DFT results

1. KAg₂SbS₃ (space group P1̄): r²SCAN+rVV10 unit cell dimension a 6.717 angstrom, unit cell dimension b 9.344 angstrom, cell length c 10.838 angstrom, unit-cell parameter α 90.40 °, ∠(a, c) 93.34 °, angle between the a and b axes 90.88 °
2. KInS₂ (space group C2/c): optB88-vdW unit cell dimension a 11.068 angstrom, unit cell dimension b 11.066 angstrom, cell length c 15.041 angstrom, ∠(a, c) 100.81 °
3. IrSb₃ (space group Im3̄): GGA-PBEsol formation energy -0.33 eV/atom; vs experiment: formation enthalpy = -182 kJ/mol (powder, high-temperature direct synthesis calorimetry)
4. Ba₂BiFeS₅ (space group Pnma): HSE06 hybrid DFT spin moment per Fe atom 3.68 μ_B; vs experiment: ordered moment = 3.78 μB (for Fe, at a low temperature, by neutron diffraction, on a powder)
5. zircon TbVO₄: r²SCAN+D3 unit cell dimension a 7.135 angstrom, cell length c 6.281 angstrom; vs experiment: a = 7.166, c = 6.317 Å (zircon, powder x-ray diffraction)
6. Ca5(BO3)3F (space group Cm): PBE0 atomic volume 12.7 Å³ per atom; vs experiment: volume = 12.59 Å³/atom (diffraction)
7. La4FeSb2S10 (space group Pbcm), on the HSE06 structure: LAK calculated energy gap 0.58 eV; vs experiment: La4FeSb2S10 (phase not stated): optical gap = 1.0 eV
8. ScCl₃ (space group R3̄): optB88-vdW atomic volume 25.6 Å³ per atom; vs experiment: volume = 26.11 Å³/atom (293 K, diffraction)
9. Li2ZnGe (space group F-43m): r2SCAN meta-GGA atomic volume 14.2 Å³ per atom; vs experiment: volume = 14.28 Å³/atom (diffraction)
10. α-BeCl2 (space group Ibam): LAK formation energy -1.67 eV/atom; vs experiment: formation enthalpy = -490.8 kJ/mol, or -1.696 eV/atom (orthorhombic, 298 K)
11. C15 GdIr₂: vdW-DF3-opt2 formation energy -0.80 eV/atom; vs experiment: formation enthalpy = -210 kJ/mol (powder, direct synthesis calorimetry)
12. CaWO₄ (space group I4₁/a): rev-vdW-DF2 isotropic shear modulus 35.9 GPa, isotropic modulus of elasticity E 93.8 GPa, Poisson's ratio (polycrystalline average) 0.307, stiffness matrix element C11 146 GPa, stiffness matrix element C12 64.5 GPa, stiffness matrix element C13 46.3 GPa; vs experiment: shear modulus = 37.23 GPa (tetragonal, 293 K, Hill average of single-crystal elastic constants), Young's modulus = 96 GPa, Poisson's ratio = 0.293 (tetragonal, 295 K, Hill average of single-crystal elastic constants), C11 = 143.87 GPa (single crystal), C12 = 55.4 GPa (single crystal, 293 K), C13 = 50.4 GPa (single crystal, 293 K)
13. Hf₂Au (space group I4/mmm): GGA-PBE atomic volume 20.6 Å³ per atom; vs experiment: volume = 20.19 Å³/atom (diffraction)
14. oldhamite (CaS): GGA-PBEsol unit cell dimension a 5.628 angstrom; vs experiment: a = 5.695 Å (powder, 298 K)
15. B2 HoRh: r2SCAN meta-GGA (remark: 4f moments left out) spin moment per Rh atom 0.00 μ_B
16. PbCuAsS3 (space group Pmn21): PBE+D3 static εr 22.5; vs experiment: static permittivity = 40 (seligmannite, 295 K, at 2 GHz)
17. pyrite-type MnTe₂: r²SCANh formation energy -0.51 eV/atom; vs experiment: formation enthalpy = -125.6 kJ/mol
18. β-MgMoO₄ (space group C2/m): PET-OMATPES (a learned potential that was trained on r²SCAN), at its own relaxed structure and not DFT's atomic volume 13.3 Å³ per atom; vs experiment: volume = 13.23 Å³/atom (293 K, diffraction)
19. 2H-SnS2 (space group P-3m1), on the r2SCAN+rVV10 structure: r²SCAN+rVV10 with independent particles and G0W0's gap optical dielectric constant 6.75; vs experiment: electronic permittivity = 5.7 (along c, infrared reflectivity)
20. AgBiP₂S₆ (space group P1̄): revTPSS (remark: it relaxed far from the starting structure) formation energy -0.27 eV/atom
21. NaI (space group Fm3̄m): HSEsol static εr 7.1; vs experiment: static permittivity = 7.28 (NaCl structure, 288 K, at 1 MHz)
22. YbFe2O4 (space group R-3m): r2SCAN meta-GGA formation energy -2.24 eV/atom
23. α-Ti: r2SCAN meta-GGA E_coh 4.65 eV/atom; vs experiment: cohesive energy = 112 kcal/mol, or 4.86 eV per atom (298 K)
24. CrP₄ (space group C2/c): optB88-vdW net spin moment 0.00 μ_B/atom
25. cotunnite-type SrH2 (space group Pnma): r²SCAN+D4 calculated energy gap 3.64 eV
26. cubic BaZrO₃: GGA-PBE formation energy -3.29 eV/atom; vs experiment: formation enthalpy = -1779.5 kJ/mol (298 K)
27. Cs₂HgSe₂ (space group Pbam): HSEsol calculated energy gap 2.79 eV; vs experiment: band gap = 2.9 eV (powder, diffuse reflectance)
28. NbCo₃ (space group P6₃mc): AM05 spin moment per Nb atom 0.17 μ_B, spin moment per Co atom 1.33 μ_B
29. fangite (Tl₃AsS₄): revPBE+D3 (remark: D3 may have made this false) atomic volume 32.8 Å³ per atom; vs experiment: volume = 27.39 Å³/atom (diffraction)
30. CoPS₃ (space group C2/m): rVV10 longitudinal wave velocity vl 4.72 km s⁻¹, transverse sound velocity 2.58 km s⁻¹, Debye temperature (ΘD) 281 K
31. CsCuZrS₃ (space group Cmcm), at the r²SCAN equilibrium geometry: HSE06 hybrid DFT calculated energy gap 1.52 eV; vs experiment: band gap = 1.42 eV (diffuse reflectance)
32. Gd2O3 (space group Ia-3): r2SCAN meta-GGA atomic volume 15.8 Å³ per atom; vs experiment: volume = 15.70 Å³/atom (diffraction)